Computed values

NiGa2S4 (nickel gallium sulfide), ultrathin sheet by PBE => E_vac − E_CBM 4.30 eV
rhombohedral GeSb2Se4 in R3m by vdW-DF2 => formation enthalpy -0.29 eV per atom
rhombohedral GaAlO3 (0001) surface in R-3, 8.9 Å thick film by PBE => ionization energy 6.54 eV
MgHfB4 in Pmmm, Ag substituting for Mg, 1 in 4 by PET-OMat-S (machine-learned potential) => ΔE_sub 2.32 eV
monoclinic BaSnO2 (010) surface in P21/c, 10.9 Å thick film by PBE => surface energy 0.27 J m⁻²
rhombohedral Bi2TeSe (11-20) surface in R-3m, 9.4 Å thick film by PBEsol+D3 => N(E) within ~0.2 eV of E_F 0.536 states/eV per atom
LaCu2In, (110) slab, ~7 Å thick, outermost In replaced by Au by PBEsol => N(E) within ~0.2 eV of E_F 0.625 states/eV per atom
Hf3ZrC2Si2 in Pm by PBEsol (remark: doubtful: the cell and its end members may not have kept one structure) => ΔE_mix vs. Pmc21 Zr2CSi and Pmc21 Hf2CSi -0.364 meV atom⁻¹
tetragonal InLiO in P4/mmm, N_O, substitution level 1/8 by PBEsol => a 3.010 Å, lattice constant c 4.402 Å, ⟨d_NN⟩ (dopant site, 6-fold coordination) 2.168 Å, relative change in volume per atom 0.873 %
trigonal ZnSiN2 (zinc silicon nitride) in P3m1 by PBE+D4 => calculated max. energy gap near E_F 0.753 eV, calculated HOMO-LUMO gap 0.753 eV
tetragonal Mg2CaSn2S5 (100) surface in I4/mmm, 4.0 Å thick film by PBE => ionization energy 5.13 eV
NiAs-type CrTe in P63/mmc, (10-10) surface, 3.5 Å film by LDA => total magnetic moment per atom 1.97 μB/atom
monoclinic TiVS4 in P2/m by PBE+D3(BJ) => volume per atom 16.9 A^3/atom
gamma′-Pt3Al (111) surface, 4.5 Å thick film by PBEsol => surface energy 1.97 J m⁻²
rhombohedral CdSnTe3 in R3m by MACE-MPA-0 (machine-learned potential) (remark: without LO-TO splitting) => highest phonon wavenumber at q = 0 (without LO–TO splitting) 116 cm^-1
PbBr2, sheet by HSE06 => E_vac − E_CBM 4.08 eV
FeCoPt2 in Pmmm by EAM (force field) => Hill-averaged shear modulus G_H 61.55 GPa, isotropic Young's modulus in the Voigt–Reuss–Hill (VRH) scheme 169.2 GPa, Poisson's ratio ν_H in the Hill approximation 0.374, v_L (polycrystal) 4.333 km/s, transverse elastic wave velocity in the polycrystal 1.942 km/s, Debye temperature (elastic) 278.5 K
orthorhombic SbSBr (antimony sulfobromide) in Pnma, As_S, substitution level 1/8 by PBE+D3 (remark: doubtful: it includes the strain energy of another functional's geometry) => ΔE_sub 1.65 eV
tetragonal BaSrHf2O6 (100) surface in I-42m, 11.6 Å thick film by PBEsol => ionization energy 5.86 eV
Fe2Co in Cmme, (110) surface, 4.6 Å film by PBE => E_vac − E_F 4.33 eV
trigonal MoSeTe in P-3m1, ultrathin sheet, 1L by rev-vdW-DF2 => calculated electronic band gap 1.33 eV
hexagonal MgS (magnesium sulfide) in P63mc, V_Mg^{0} (site 3 of 4), 64-atom supercell by PBE+D4 => total spin magnetic moment of the cell 2 μ_B, largest local magnetic moment (spin contribution) 0.357 μ_B
tetragonal NiIn2 (101) surface in I4/mcm, 8.4 Å thick film by PBE => surface energy 0.67 J m⁻²
monoclinic Li4Cl3Br in C2/m, V_Li^{0} (next to 1 Br and 5 Cl), biaxial ε_∥ = +3% in (001) ({311} in cubic indices), 32 atoms/cell by HSE06 => calculated max. energy gap near E_F 6.581 eV, calculated HOMO-LUMO gap 0.000 eV, total spin magnetic moment of the cell 1 μ_B, largest local magnetic moment (spin contribution) 0.214 μ_B
BiSbSeTe2, ultrathin sheet by PBE+D3(BJ) => ionization energy 4.48 eV
Pd (palladium), (111) surface plane, 13.7 Å thick film by PBE => E_vac − E_F 5.26 eV [expt.: work function = 5.55 eV ((111) face)]
monoclinic Ti2Ta2Si3Ge in Pm, Ga_Ge, substitution level 1/4 by r2SCAN => a 4.645 Å, unit-cell parameter b 3.520 Å, lattice constant c 7.648 Å, ⟨d_NN⟩ (dopant site, 8-fold coordination) 2.724 Å, relative change in volume per atom -0.027 %
KNaTe in Pnma, (001) surface, 18.5 Å film by PBEsol => E_vac − E_CBM 1.70 eV
Mo (molybdenum), (110) slab, ~9 Å thick, outermost Mo replaced by Ta by PBE => N(E) within ~0.2 eV of E_F 0.686 states/eV per atom
TiC in P63/mmc, (0001) surface, 17.2 Å film by PBE => N(E) within ~0.2 eV of E_F 0.148 states/eV per atom
cubic perovskite strontium stannate by MACE-MPA-0+D3(BJ) (machine-learned potential) => K_0 148 GPa
trigonal CdHgSSe in P3m1 by PET-OMAD-S (machine-learned potential) => Hill-averaged shear modulus G_H 14.00 GPa, isotropic Young's modulus in the Voigt–Reuss–Hill (VRH) scheme 38.63 GPa, C11 73.27 GPa, C12 47.49 GPa, C13 38.59 GPa, C33 85.27 GPa